First-principles data

DFT (PBE) gives an ultrathin sheet of ordered ZrSe1.5S0.5 a theoretical minimum direct energy gap of 0.442 eV.
GFN1-xTB (tight binding) gives ordered WS1.75Te0.25 (Cm) (ε_[100] = +0.8%, uniaxial) a theoretical minimum direct energy gap of 1.895 eV.
revTPSS gives InAl3P2As2 (R3m) a theoretical minimum direct energy gap of 1.936 eV.
HSE06 hybrid DFT gives ordered PbS0.375Se0.625 (Pm) ((001)-plane biaxial strain: +1.6%) a theoretical minimum direct energy gap of 0.946 eV.
HSE06@PBE predicts that GeSi7C8 (Pm) (on the lattice of SnSi7C8) has a theoretical minimum direct energy gap of 2.972 eV.
DFT-LDA predicts that ordered Hf0.5Zr0.5O2 (Pc) ((001)-plane biaxial strain: -1.6%) has a theoretical minimum direct energy gap of 4.115 eV.
DFT (PBE) gives YAlO3 (yttrium orthoaluminate) (R-3c) (initialized in the R3c phase) a theoretical minimum direct energy gap of 5.106 eV.
PBE0@PBE gives LaSi2TaO8 (I-4m2) a theoretical minimum direct energy gap of 5.857 eV.
DFT (PBE) predicts that SnS2O6 (Pa-3) (constrained to the SnSe2O6 lattice) (remark: doubtful) has a theoretical minimum direct energy gap of 1.396 eV.
rSCAN predicts that HgZn5S6 (Pm) has a theoretical minimum direct energy gap of 1.774 eV.
DFT (PBE) predicts that an ultrathin sheet of ordered W0.5Mo0.5S2 (uniaxial Δa/a_0 = +0.75%, with a the shortest lattice vector) has a theoretical minimum direct energy gap of 1.682 eV.
GW (G0W0 from PBE) predicts that ordered In0.5Al0.5P (P-4m2) ((001)-plane biaxial strain: -0.8%) has a theoretical minimum direct energy gap of 2.298 eV. Measurements on In0.5Al0.5P (zincblende random alloy, F-43m) find a smallest direct gap of 2.6 eV (film, low-temperature optical absorption).